Calculated properties

orthorhombic ZrSe5 [Cmcm, #63] was studied in revTPSS (remark: doubtful: it includes the strain energy of another functional's geometry), where its formation energy equals -0.8 eV/atom.

tetragonal YNiHgGe2 [I-4m2, #119] was studied in HISS, where its bulk modulus equals 106 GPa.

monoclinic Zn2Pb2AsP2Sb [C2, #5] was studied in GGA-PBEsol (remark: without LO-TO splitting), where its highest zone-center phonon equals 311 cm-1.

Within r²SCAN, trigonal Sr3OSe2 [P-3m1, #164] (remark: without LO-TO splitting) is found to have a highest zone-center phonon of 300 cm-1.

Within PET-OMat-S+D3(BJ) (machine-learned potential), tetragonal AgBS2 [I-42d, #122] is found to have a volume of 16 Å³/atom.

Within PET-OMat-S (machine-learned potential), trigonal Ni2HfAs2 [P-3m1, #164] is found to have a lowest optical phonon at the zone centre (negative if imaginary) of 91.82 cm⁻¹.

As measured, unstrained SrTiN2 (P4/nmm) has a band gap of 1.63 eV (polycrystal, optical absorption edge). rhombohedral SrTiN2 [R-3m, #166] (lattice parameters set to SrHfN2 values) was studied in GW (G0W0@r2SCAN), where its theoretical smallest direct gap equals 1.360 eV.

Within GGA-PBEsol, trigonal Nb5TiCN5 [P3m1, #156] (remark: without LO-TO splitting) is found to have a highest zone-center phonon of 688 cm-1.

chalcopyrite MgSiAs2 [I-42d, #122] was studied in GGA-PBEsol (remark: without LO-TO splitting), where its highest zone-center phonon equals 389 cm-1.

trigonal LaYPd2Ga2 [P-3m1, #164] was studied in vdW-DF2, where its volume equals 23 Å³/atom.

Within r²SCAN, tetragonal Fr2NaGaCl5F [I4mm, #107] (sheared by +1.8% between the [110] and [001] axes) is found to have a static dielectric constant of 9.

monoclinic TiHfTaGe6 [P2, #3] (at p = 3 GPa) was studied in GGA-PBEsol, where its density of states within about 0.2 eV of the Fermi level equals 0.294 states/eV per atom.

cubic NbCoNiAl [F-43m, #216] (at p = 1.5 GPa) was studied in HSE (remark: doubtful; without LO-TO splitting), where its highest zone-center phonon equals 308 cm-1.

Within r2SCAN0, tetragonal AgCuZnSnTe4 [I-4, #82] is found to have a theoretical smallest direct gap of 1.358 eV.

hexagonal CsBC [P6_3/mmc, #194] was studied in WC, where its density of states within about 0.2 eV of the Fermi level equals 0.088 states/eV per atom.

tetragonal B2PAs [P-4m2, #115] ((100)-plane biaxial strain: -0.75%) was studied in optB86b-vdW, where its theoretical smallest direct gap equals 1.239 eV.